Simulation summary

Crystal; Symmetry; System; Theory; Remark; Result; experiment
AgCuAl2; P2/m; -; EAM (force field); doubtful: it relaxed to a cell whose proportions differ from the given one's by over 8%; "G_VRH 39.60 GPa; polycrystalline Young's modulus (Hill) 107.1 GPa; Poisson's ratio (Hill) 0.352; vL (polycrystal) 5.385 km s⁻¹; polycrystalline transverse sound velocity 2.570 km s⁻¹; Debye temperature from elastic constants 344.4 K"; -
B2 AgMg; -; -; GGA-PBEsol; -; "a 3.284 angstrom; volumetric mass density 6.197 g/cc; ⟨dNN⟩ 2.844 angstrom; shortest Ag–neighbor distance in the first coordination shell 2.844 angstrom; first-shell Ag bond distance (max.) 2.844 angstrom"; a = 3.302 Å (diffraction), density 6.013 g/cm³ (beta', single crystal, 350 K)
stishovite (O2Si); -; -; DFT-LDA; -; bulk modulus K 314 GPa; bulk modulus 306 GPa (rutile type, single crystal, Brillouin scattering)
antifluorite Rb2S; -; at 6 GPa; HSE; -; calculated min. direct gap 4.146 eV; -
Al3P2Sb; I-4m2; -0.8% biaxial strain in the (001) plane; PET-OMat-S+D3(BJ) (machine-learned potential); -; "κl,avg (300 K) 24.94 W/mK; lattice thermal conductivity perpendicular to the c axis at 300 K 29.54 W/mK; c-axis phonon thermal conductivity κph at T = 300 K 15.74 W/mK; isotopically pure lattice thermal conductivity κ_pure at 300 K, averaged over x, y and z 25.20 W/mK"; -
rock-salt ClK; -; -; PET-OMAD-S (machine-learned potential); -; volume 30.4 Å³/atom; volume 30.94 Å³/atom (diffraction)
Pb2Se2TeZn; I4/mmm; on the lattice of Pb2SnSe2Te; SCAN; -; electronic density of states near the Fermi level (within about 0.2 eV) 0.260 states/eV per atom; -
AlGaInP3; P3m1; -; r2SCAN+D3(BJ); -; bulk modulus K 84 GPa; -
fluorite-type SrCl2; Fm-3m; -; GGA-PBEsol; without LO-TO splitting; ω_max(Γ) 182 cm-1; -
B20 CoSi; P213; -; PET-OMAD-S (machine-learned potential); -; "G_VRH 120.0 GPa; polycrystalline Young's modulus (Hill) 305.8 GPa; elastic constant C11 380.4 GPa; elastic constant C12 148.9 GPa; elastic constant C44 122.9 GPa; Poisson's ratio (Hill) 0.275"; C11 345.3 GPa (single crystal, 300 K), C12 133.2 GPa (single crystal, 6.5 K, sound velocities), C44 118.5 GPa (single crystal, 6.5 K, sound velocities)
LuNaS2; C2/m; -; PET-OMAD-S (machine-learned potential); -; bulk modulus K 42 GPa; -
CaF2-type Al2Pt; -; +4.5% biaxial strain in the (110) plane, other dimensions held; GGA-PBEsol; -; "⟨dNN⟩ 2.616 angstrom; shortest Pt–neighbor distance in the first coordination shell 2.616 angstrom; first-shell Pt bond distance (max.) 2.646 angstrom"; -
Ca3CdO4; Pm-3m; -; PBE+D3; doubtful: it includes the strain energy of another functional's geometry; mixing energy relative to CdO and CaO in the Fm-3m structure -3.633 meV atom⁻¹; -
Ba2HfO4; I4/mmm; -; GGA-PBEsol; -; "G_VRH 62.37 GPa; polycrystalline Young's modulus (Hill) 160.1 GPa; elastic constant C11 251.3 GPa; elastic constant C12 59.34 GPa; elastic constant C13 70.63 GPa"; -
D022 Al3Ti; -; at 3 GPa; r²SCAN; -; "electronic density of states near the Fermi level (within about 0.2 eV) 0.395 states/eV per atom; Fermi-surface average of vF 5.054 10⁵ m/s"; -
Cu2GeMg; Fm-3m; -; GGA-PBEsol; -; volume 14.0 Å³/atom; -
AlC2Nb; R-3m; -; GGA-PBEsol; -; volume 10.3 Å³/atom; -
In2PSb; R3m; -; GGA-PBE; -; formation energy from the elements -0.14 eV atom⁻¹; -
AsB2Sb; R3m; at 2 GPa; GGA-PBEsol; -; average electron effective mass 0.30 mₑ; -
alpha-W; -; -; GGA-PBE; -; volume 16.0 Å³/atom; volume 15.85 Å³/atom (298 K, diffraction)
AlAs3BGa; P3m1; +1% biaxial strain in the (11-20) plane; DFT-LDA; -; "E_strained − E_unstrained 2.344 meV atom⁻¹; average in-plane stress (σxx + σyy)/2 (tensile > 0) 1.895 GPa"; -
InN4Sc2Y; Cmmm; -; mBJ; -; average electron effective mass 0.45 mₑ; -
Mg2N2Sr; P-3m1; +1.6% biaxial strain in the (0001) plane, other dimensions held; DFT-LDA; -; "hole effective mass (harmonic mean over directions) 0.425 mₑ; E_strained − E_unstrained 5.580 meV atom⁻¹; average in-plane stress (σxx + σyy)/2 (tensile > 0) 4.008 GPa"; -
alpha-Pt2Si; -; -3% biaxial strain in the (001) plane; GGA-PBEsol; -; perpendicular strain ε⊥ along the (001) normal 3.834 %; -
Al4NP3; R3m; -; r²SCAN; -; formation energy from the elements -0.71 eV atom⁻¹; -
ilmenite-type O3TiZn; R-3; -; GGA-PBE; -; volume 10.7 Å³/atom; -
NaTl-type AlLi; -; +2% uniaxial strain along [110]; PET-OMat-S (machine-learned potential); -; volume 16.1 Å³/atom; -
Al3NiPtRh; P4mm; -; PET-OMat-S (machine-learned potential); -; "elastic constant C44 97.28 GPa; Poisson's ratio (Hill) 0.355; vL (polycrystal) 5.271 km s⁻¹; polycrystalline transverse sound velocity 2.501 km s⁻¹; Debye temperature from elastic constants 352.3 K"; -
rock-salt CaTe; Fm-3m; +2% biaxial strain in the (001) plane, other dimensions held; GGA-PBEsol; -; calculated Eg 1.42 eV; unstrained CaTe (Fm-3m): optical gap 4.1 eV
GaN3ScY; P3m1; -; GGA-PBEsol; -; "volumetric mass density 5.860 g/cc; ⟨dNN⟩ 2.239 angstrom; a 3.233 angstrom; unit-cell parameter c 7.690 angstrom; Y-site bond length averaged over the 6 nearest neighbours 2.346 angstrom"; -
AlAs3In2; P-3m1; -; PET-OMAD-S (machine-learned potential); -; "G_VRH 28.32 GPa; polycrystalline Young's modulus (Hill) 74.74 GPa; elastic constant C11 106.5 GPa; elastic constant C12 42.68 GPa; elastic constant C13 56.31 GPa; elastic constant C33 97.35 GPa"; -
Br2KNa; P4/mmm; -; PET-OMAD-S (machine-learned potential); -; volume 31.1 Å³/atom; -